- MgNiO(OH)F (Pmmn): r2SCAN+U computed electronic band gap 3.84 eV
- Th3Bi4 (I-43d): hybrid DFT (HSE06) computed electronic band gap 0.28 eV
- Rb₃Lu₂InO₆ (Cm): hybrid DFT (HSE06) computed electronic band gap 4.57 eV
- Cs2C7N10 (P1): hybrid DFT (HSE06) computed electronic band gap 3.37 eV
- KNbO₂ (P6₃/mmc): hybrid DFT (HSE06) computed electronic band gap 1.81 eV
- Cs₂KZn₃As₃ (P6₃/mcm): hybrid DFT (HSE06) computed electronic band gap 1.12 eV
- CuNbI6 (P1): hybrid DFT (HSE06) computed electronic band gap 0.76 eV
- Cs₂SnI₄Br₂ (Imm2): hybrid DFT (HSE06) computed electronic band gap 1.06 eV [lab value: Cs2SnI4Br2 (alloy, Fm-3m): band gap = 1.4 eV (film, from diffuse reflectance spectra)]
- CoNi₂ (Pnma): DFT (r2SCAN) computed electronic band gap 0.00 eV
- Li2Ni3VO8 (R3m): DFT (r2SCAN) computed electronic band gap 0.41 eV
- PdSeS (P3m1): r2SCAN+rVV10 computed electronic band gap 0.00 eV [lab value: PdSeS (alloy, Pbca): band gap = 0.65 eV]
- Sc₃Zr₃C₂S₄ (R3m): DFT (r2SCAN) computed electronic band gap 0.00 eV
- CsCd₃ScS₅ (R3m): DFT (r2SCAN) computed electronic band gap 2.05 eV
- Mn₂PdF₆ (P3̄1m): DFT (r2SCAN) computed electronic band gap 0.87 eV
- VWN₂ (P6₃/mmc): DFT (r2SCAN) computed electronic band gap 0.00 eV
- DyHTe (P6̄m2): DFT (PBE) (remark: 4f levels left out) computed electronic band gap 1.60 eV